zinc blende CdS, uniaxially strained by +1.5% along [001] | PBEsol (remark: doubtful) | direction-averaged optical dielectric constant: 6.490 | long-wavelength index of refraction (isotropic average): 2.547; vs measured: unstrained CdS (hawleyite, F-43m): refractive index 2.5 (at 589 nm); unstrained CdS (zincblende, F-43m): electronic permittivity 5.27
SrFI [P4/nmm, No. 129] | PBEsol+D3(BJ) | direction-averaged optical dielectric constant: 3.245 | long-wavelength index of refraction (isotropic average): 1.801 | ne − no: -0.147
SnGeO4 [I41md] | PBEsol (remark: doubtful) | direction-averaged optical dielectric constant: 4.630 | long-wavelength index of refraction (isotropic average): 2.152
4H-SiC, uniaxially strained by +0.8% along [1-100] | r²SCAN | direction-averaged optical dielectric constant: 6.635; vs measured: unstrained SiC (4-layer polytype, P63mc): electronic permittivity 6.78 (along c, fit to measured refractive indices)
GaBP2 [P-4m2, No. 115], lattice fixed to that of AlBP2 | PBE (remark: doubtful) | direction-averaged optical dielectric constant: 10.90
beta-CuCl | PBE (remark: doubtful) | direction-averaged optical dielectric constant: 5.322 | long-wavelength index of refraction (isotropic average): 2.307; vs measured: CuCl (F-43m): electronic permittivity 3.57 (square of refractive index), refractive index 2 (at 600 nm, 298 K)
GaN [P63/mmc] | PBEsol | direction-averaged optical dielectric constant: 9.421 | long-wavelength index of refraction (isotropic average): 3.069; vs measured: GaN (hexagonal, P63mc): electronic permittivity 5.35 (298 K), refractive index 2.33 (at 1240 nm, at 1 eV)
AlInSc4N6 [C2/m, No. 12], uniaxially strained by +1% along [001] | PBE (remark: doubtful) | direction-averaged optical dielectric constant: 9.233 | long-wavelength index of refraction (isotropic average): 3.039